Computed values

crystal; symmetry; system; theory; remark; result; lab value
HfGeN2; P4/mmm; -; r2SCAN; -; "crystallographic density Dx 9.867 g/cm3; average distance from each atom to its closest neighbor 2.266 angstrom; lattice parameter a 3.205 angstrom; cell length c 4.574 angstrom; average of the 6 shortest interatomic distances from the Ge site 2.273 angstrom"; -
hexagonal close-packed Pb; -; -; r2SCAN; without LO-TO splitting; highest phonon wavenumber at q = 0 (without LO–TO splitting) 56 cm-1; -
WMo3S6Se2; Cm; biaxially strained by +3% in the (100) plane; r2SCAN+D3(BJ); -; "longest center-to-vertex distance in the W coordination polyhedron 2.545 angstrom; strain perpendicular to the (100) plane -1.134 %"; -
hexagonal La2O3; P-3m1; -; PBE; -; "lattice parameter a 3.940 angstrom; cell length c 6.188 angstrom; crystallographic density Dx 6.502 g/cm3; average distance from each atom to its closest neighbor 2.444 angstrom"; a = 3.93, c = 6.12 Å (hexagonal La2O3 type, X-ray diffraction), density 6.51 g/cm³ (hexagonal, X-ray)
Mo2S2SeTe; P3m1; -; rVV10; -; cell volume per atom 21.1 A^3/atom; -
tetragonal PbTiO3; P4mm; biaxially strained by +1% in the (110) plane; optB88-vdW; doubtful; average electron effective mass 0.90 m_e; -
Hf2TiVO8; Cm; -; mBJ; -; total magnetic moment per atom 0.08 μB/atom; -
SnCd3Se2Te2; C2/m; biaxially strained by +2% in the (001) plane; PET-OMAD-S (machine-learned potential); -; "energy relative to the unstrained structure 5.747 meV per atom; direction-averaged in-plane stress σip (positive for tension) 1.758 GPa"; -
NbCo2; Fd-3m; -; SevenNet-0 (machine-learned potential); -; cell volume per atom 12.8 A^3/atom; volume 12.95 Å³/atom (diffraction)
Ni3AgAl4; Cmmm; -; CHGNet 0.3.0 (machine-learned potential); -; cell volume per atom 13.1 A^3/atom; -
Ba2NiWO6; Fm-3m; -; mBJ; -; total magnetic moment per atom 0.20 μB/atom; -
ZnO; P4/mmm; biaxially strained by -3% in the (001) plane; rev-vdW-DF2; -; calculated E_gap 0.00 eV; unstrained ZnO (wurtzite, P63mc): band gap 3.2 eV